Calculated properties

Formula  Symmetry  Case  Method  Atomic volume [Å³ per atom]  observed
wurtzite ZnPo  -  (0001)-plane biaxial strain: +1%  SG4  31.3  unstrained ZnPo (F-43m): volume = 31.39 Å³/atom (diffraction)
CaSbTe3  R-3  -  DFT (LDA)  33.4  -
InGa6As6Sb  R3m  at 8 GPa  PET-OMat-S (machine-learned potential)  22.8  -
trigonal Ge2MgSSe2  P-3m1, No. 164  -  B1WC  20.4  -
D022 VAl3  I4/mmm, No. 139  -  PET-OMat-S (machine-learned potential)  14.7  -
triclinic K2Sb2SSe3  P1, No. 1  8 GPa  DFT-PBEsol  22.9  -
cubic PuGa3  Pm-3m, No. 221  -  hybrid DFT (HSE06)  19.2  -
monoclinic C6F4I2  P21/c, No. 14  -  PET-OMat-S+D3(BJ) (machine-learned potential)  17.9  volume = 17.39 Å³/atom (180 K, diffraction)
Ni3In  P63/mmc  +1.5% biaxial strain in the (0001) plane  CHGNet 0.3.0 (machine-learned potential)  13.2  -
Hf6ZrTiP2  P4/mmm  -  r2SCAN+D3(BJ)  22.1  -
triclinic C16H4Cl4N4  P-1, No. 2  1.5 GPa  HSE06+D3  11.8  C16H4Cl4N4 (P-1) at ambient pressure: volume = 12.89 Å³/atom (296 K, diffraction)
trigonal Mg3Pd4Ga2  P-3m1, No. 164  -  r2SCAN-L  15.6  -